DFT results

crystal & space group & case & functional & result & expt. \\
\hline
Cu3Au-type MnNi$_{3}$ & - & substitutional Y impurity at the Mn site, 1 out of 8 & DFT (r2SCAN) & density of states within about 0.4 eV of the Fermi energy 0.626 states/eV per atom; near-E$_{F}$ spin polarization -32.01 %; total spin moment m$_{s}$ of the cell 39.01 μ_B; largest on-site spin moment 3.634 μ_B & - \\
Ti4NbGa3 & I4/mcm & - & DFT (PBEsol) & density of states within about 0.4 eV of the Fermi energy 1.014 states/eV per atom; near-E$_{F}$ spin polarization -3.53 %; largest on-site spin moment 0.194 μ_B & - \\
tetragonal MgLaPd$_{2}$Zn & I$\bar{4}$m2 & neutral Mg on the Zn site, supercell of 25 atoms & DFT (PBEsol) & density of states within about 0.4 eV of the Fermi energy 0.493 states/eV per atom & - \\
tetragonal Ti$_{4}$MnRh$_{3}$ & P4/mmm & - & MS0 & density of states within about 0.4 eV of the Fermi energy 0.741 states/eV per atom & - \\
rock salt indium arsenide & Fm$\bar{3}$m & neutral In on the As site, supercell of 32 atoms & DFT (r2SCAN) & density of states within about 0.4 eV of the Fermi energy 0.422 states/eV per atom & - \\
monoclinic Nb$_{3}$WS$_{8}$ & Cm & substitutional vanadium impurity at the Nb site (site 2 of 3), 1 out of 9 & r2SCAN+rVV10 & density of states within about 0.4 eV of the Fermi energy 0.428 states/eV per atom; near-E$_{F}$ spin polarization -5.32 %; largest on-site spin moment 1.479 μ_B & - \\
cubic YCu$_{6}$O$_{8}$ & Fm$\bar{3}$m & substitutional N impurity at the O site, 1 out of 32 & DFT (LDA) & density of states within about 0.4 eV of the Fermi energy 0.464 states/eV per atom & - \\
A15 Ta$_{3}$Sn & - & substitutional Bi impurity at the Sn site, 25% Bi doping & r2SCAN+SOC & density of states within about 0.4 eV of the Fermi energy 0.862 states/eV per atom & - \\
Ir3Pt2Pd & P-1 & - & DFT (PBEsol) & density of states within about 0.4 eV of the Fermi energy 1.236 states/eV per atom & - \\
trigonal TiTa$_{2}$Ru$_{6}$Al$_{3}$ & P$\bar{3}$m1 & substitutional W impurity at the Ta site, 25% W doping & DFT (PBEsol) & density of states within about 0.4 eV of the Fermi energy 0.358 states/eV per atom & - \\
monoclinic ScHfZr$_{2}$N & P2/m & substitutional Ti impurity at the Zr site, 1 out of 12 & hybrid DFT (HSE06) & density of states within about 0.4 eV of the Fermi energy 0.689 states/eV per atom & - \\
orthorhombic Yb$_{5}$Ag$_{3}$ & Fmmm & neutral vacancy on the Yb sublattice (site 3 of 3), supercell of 32 atoms & hybrid DFT (HSE06) & density of states within about 0.4 eV of the Fermi energy 0.517 states/eV per atom & - \\
BaMoO3 & P63/mmc & Bi substituting for Mo, 1 in 8 & HISS & density of states within about 0.4 eV of the Fermi energy 0.220 states/eV per atom & - \\
AuNiBi2 & P-3m1 & - & DFT (PBEsol) & density of states within about 0.4 eV of the Fermi energy 0.503 states/eV per atom & - \\
tetragonal Hf$_{2}$MoPt & P4/mmm & substitutional vanadium impurity at the Hf site, 1 out of 16 & DFT (r2SCAN) & density of states within about 0.4 eV of the Fermi energy 0.614 states/eV per atom & - \\
trigonal TaWMoN$_{3}$ & P3 & - & SOGGA & density of states within about 0.4 eV of the Fermi energy 0.586 states/eV per atom & - \\
hexagonal TaMoRh$_{3}$Co$_{3}$ & P$\bar{6}$m2 & - & r2SCAN+rVV10 & density of states within about 0.4 eV of the Fermi energy 0.668 states/eV per atom; near-E$_{F}$ spin polarization -24.92 %; largest on-site spin moment 1.322 μ_B & - \\
tetragonal YPd$_{5}$Sn & P4/mmm & neutral Pd on the Sn site, supercell of 28 atoms & DFT (PBEsol) & density of states within about 0.4 eV of the Fermi energy 0.508 states/eV per atom & - \\
rhombohedral MnGa$_{4}$ & R$\bar{3}$m & - & vdW-DF-C09 & density of states within about 0.4 eV of the Fermi energy 0.413 states/eV per atom; largest on-site spin moment 1.012 μ_B & MnGa4 (Im-3m): ordered moment = 0.8 μB (for Mn, at 1.5 K, by neutron powder diffraction, on a polycrystal) \\
tetragonal Hf$_{2}$FeIr$_{2}$CuGa$_{2}$ & P$\bar{4}$m2 & - & TM & density of states within about 0.4 eV of the Fermi energy 0.429 states/eV per atom; near-E$_{F}$ spin polarization 28.90 %; largest on-site spin moment 0.439 μ_B & - \\
orthorhombic Ag$_{2}$Al & Fmmm & - & hybrid DFT (HSE06) & density of states within about 0.4 eV of the Fermi energy 0.186 states/eV per atom & - \\
NbV5Mo2 & I4/mmm & neutral V vacancy (next to 8 V), 32-atom cell & DFT (r2SCAN) & density of states within about 0.4 eV of the Fermi energy 1.237 states/eV per atom & - \\
L10 VIr & - & substitutional Li impurity at the vanadium site, 1 out of 16 & DFT (r2SCAN) & density of states within about 0.4 eV of the Fermi energy 1.010 states/eV per atom & - \\
TaWS4 & R3m & P substituting for S (site 4 of 4), 1 in 16 & HSE06+D3(BJ) & density of states within about 0.4 eV of the Fermi energy 0.265 states/eV per atom & - \\